S1 Se1 Sn1 (space group Ima2) was studied in rVV10, where its cell volume per atom equals 31.1 Å3/atom.
Within HSE, Ge1 Hf1 Ir1 Mn1 (space group F4̄3m) is found to have a cell volume per atom of 14.6 Å3/atom.
Within GGA-PBEsol, Cu1 Ni1 Sr1 Zn1 (space group R3m) is found to have a cell volume per atom of 19.4 Å3/atom.
B1 Ga1 P2 (space group P3m1) was studied in WC, where its cell volume per atom equals 15.6 Å3/atom.
Al5 Rh2 Ti1 (space group Cm) (ε_[001] = -1.6%, uniaxial) was studied in GGA-PBEsol, where its cell volume per atom equals 14.7 Å3/atom.
Within LDA, As1 K1 Li1 Tl1 (space group R3m) is found to have a cell volume per atom of 26.1 Å3/atom.
Within r²SCAN, C1 Mo2 N3 Nb2 (space group P3m1) (ε_[0001] = +1.2%, uniaxial) is found to have a cell volume per atom of 10.7 Å3/atom.
Zr5Tl (space group Cmmm) (+0.8% biaxial strain in the (010) plane) was studied in GGA-PBEsol, where its cell volume per atom equals 22.0 Å3/atom.
Cu1 Ga1 O1 Se1 (space group P3m1) (under 5 GPa) was studied in MACE-MPA-0 (machine-learned potential), where its cell volume per atom equals 16.2 Å3/atom.
Al1 La1 O6 Sc1 Y1 (space group R3) (ε_[112̄0] = -1.5%, uniaxial) was studied in GGA-PBEsol, where its cell volume per atom equals 12.2 Å3/atom.
Within GGA-PBEsol, Al1 Nb1 O7 Sc2 (space group C2/m) (C2/m-ordered, unlike-pair fraction 100%) is found to have a cell volume per atom of 13.0 Å3/atom.
Ag9 Al5 In1 (space group R3) was studied in r²SCAN+rVV10, where its cell volume per atom equals 18.3 Å3/atom.
Ge1 Si5 V3 (space group C2) was studied in r²SCAN, where its cell volume per atom equals 12.8 Å3/atom.
Within r²SCAN, tetragonal SrWO₄ (ε_biax = -3.6% in the (110) plane) is found to have a cell volume per atom of 14.1 Å3/atom.
Te (space group P3₁21) (ε_[0001] = +1.2%, uniaxial) was studied in BLYP, where its cell volume per atom equals 41.7 Å3/atom. Experimentally, unstrained Te (P3121) has a volume of 34.00 Å³/atom (diffraction).
Pt3 Ru1 Si4 Zr2 (space group P4̄m2) (under 15 GPa) was studied in GGA-PBEsol, where its cell volume per atom equals 14.8 Å3/atom.
Fe6TlSn (space group P4/mmm) (spins ferromagnetic) was studied in GGA-PBEsol, where its cell volume per atom equals 13.3 Å3/atom.
Na3BrI2 (space group P1) (Cm order with 56% unlike pairs) was studied in GGA-PBEsol, where its cell volume per atom equals 40.5 Å3/atom.
Within LDA, Rh1 Ru1 Ti1 Tl1 (space group F4̄3m) is found to have a cell volume per atom of 15.4 Å3/atom.
C5H3ClN2O2 (space group P1) was studied in rVV10, where its cell volume per atom equals 11.2 Å3/atom. Experimentally, C5H3ClN2O2 (P1) has a volume of 11.50 Å³/atom (100 K, diffraction).
Sr2CaSe3 (space group Cmcm) was studied in SevenNet-0+D3(BJ) (machine-learned potential), where its cell volume per atom equals 28.8 Å3/atom.
C₂H₆Cd (space group P2₁/c) was studied in r²SCAN+D3(BJ), where its cell volume per atom equals 10.0 Å3/atom. When C2H6Cd (P21/c) is measured, the volume is 11.16 Å³/atom (150 K, diffraction).
Within vdW-DF3-opt1, spinel ZnGa2O4 (space group Fd-3m) (-0.8% uniaxial strain along [001]) is found to have a cell volume per atom of 10.4 Å3/atom.
Within rev-vdW-DF2, TaW3Se8 (space group P-6m2) (-1% uniaxial strain along [11-20]) is found to have a cell volume per atom of 20.8 Å3/atom.